WMoCl4F2 in Cm by r2SCAN+rVV10 => average volume per atom 20.1 Å³ per atom
K3AuGe4 in Pmmn by PBE => average volume per atom 31.6 Å³ per atom [lab value: volume 30.13 Å³/atom (diffraction)]
CsCdSb in I41md by HSEsol => calculated electronic band gap 0.00 eV
lambda-MnO2 by B3LYP => maximum local magnetic moment 2.59 μB, magnetic polarization J 0.00 T, lowest energy among non-FM spin configurations, referenced to FM -10 meV per magnetic atom [lab value: MnO2 (P42/mnm): ordered moment 2.34 μB (for Mn)]
CaNi2P2 in I4/mmm by r2SCAN => average volume per atom 14.1 Å³ per atom
Ti2Ni2Sn in P4/mbm by r2SCAN => average volume per atom 14.7 Å³ per atom
Lu2TaN3I2 in R3m by r2SCAN+rVV10 => density 8.77 g cm⁻³, decomposition energy (negative if stable) 77 meV atom⁻¹, cohesive energy 5.96 eV per atom, density of states at the Fermi level 0.20 per eV per atom
LaMnRuO6 in P312 by r2SCAN => maximum local magnetic moment 2.45 μB, magnetic polarization J 0.00 T, lowest energy among non-FM spin configurations, referenced to FM -76 meV per magnetic atom
Sr7Se2Cl10 in C2/m by PBE => calculated min. direct gap 3.78 eV
MgB2O4 in Ama2 by PBEsol => constant-volume pressure rise per kelvin at 300 K from DFT-PBEsol 2.71 MPa/K
V5O4H(OH) in Cm by r2SCAN+U+rVV10 => maximum local magnetic moment 2.15 μB, magnetic polarization J 0.00 T, lowest energy among non-FM spin configurations, referenced to FM -290 meV per magnetic atom
SrCaI4 in P2/m by r2SCAN+rVV10 => density 4.12 g cm⁻³, decomposition energy (negative if stable) 12 meV atom⁻¹, cohesive energy 3.55 eV per atom
Y2NiOsO6 in P21/c by r2SCAN => average volume per atom 11.3 Å³ per atom
LiP in P21/c by r2SCAN => ΔHf -0.61 eV per atom
Mn2Fe5As4 in P4mm by r2SCAN => calculated electronic band gap 0.00 eV
BaSrZr2O6 in P4/mmm by r2SCAN => density 5.74 g cm⁻³, decomposition energy (negative if stable) 25 meV atom⁻¹, cohesive energy 6.79 eV per atom
CoNi5 in R32 by r2SCAN => maximum local magnetic moment 2.08 μB, magnetic polarization J 1.03 T, magnitude of the spin polarization at the Fermi level 77 %, lowest energy among non-FM spin configurations, referenced to FM 64 meV per magnetic atom
KPO3 in Pnma by r2SCAN => average volume per atom 16.1 Å³ per atom [lab value: volume 17.11 Å³/atom (diffraction)]
Ba2Mn2SnAs4 in P-4m2 by r2SCAN+rVV10 => decomposition energy (negative if stable) 41 meV atom⁻¹
CsLa2I5 in C2/m by r2SCAN+rVV10 => magnetic moment 0.00 μB per atom
Tl2SiXeF6 in I4/mmm by r2SCAN => magnetic moment 0.00 μB per atom
Li3AlSb2 in I-42d by PBE => density 3.56 g cm⁻³, decomposition energy (negative if stable) -10 meV atom⁻¹, cohesive energy 2.77 eV per atom
MgHfS2 in P63/mmc by HSE06 => calculated electronic band gap 0.44 eV
CuAlS2 in P3m1 by HSE06 => calculated min. direct gap 2.78 eV [lab value: CuAlS2 (chalcopyrite, I-42d): band gap 3.49 eV]
MnVO4 in C2/m by r2SCAN+U+rVV10 => magnetic moment 0.00 μB per atom
Te4O11F2 in C2 by r2SCAN => density 6.23 g cm⁻³, decomposition energy (negative if stable) 41 meV atom⁻¹
NaMn2HO2 in Cmc21 by r2SCAN => maximal altermagnetic spin-splitting energy 0.26 eV, average altermagnetic spin splitting 0.038 eV, E(lowest non-altermagnetic order) − E(lowest altermagnetic order) 3.0 meV per magnetic atom
Tl2BiF5 in P21/m by a fit to the RPA's screening (on r2SCAN's bands) => range-separation parameter μ 1.25 Å⁻¹
S2O6I4Cl4 in P-1 by r2SCAN+D4 => density 3.17 g cm⁻³, decomposition energy (negative if stable) 65 meV atom⁻¹
Cs3Fe2S4 in P2/m by r2SCAN => maximum local magnetic moment 3.34 μB, magnetic polarization J 0.00 T, lowest energy among non-FM spin configurations, referenced to FM -214 meV per magnetic atom
ScVCl2F4 in P1 by r2SCAN+U => calculated electronic band gap 1.62 eV
Tl2MoBr6 in C2/m by r2SCAN+U => maximum local magnetic moment 1.61 μB, magnetic polarization J 0.00 T, lowest energy among non-FM spin configurations, referenced to FM -2 meV per magnetic atom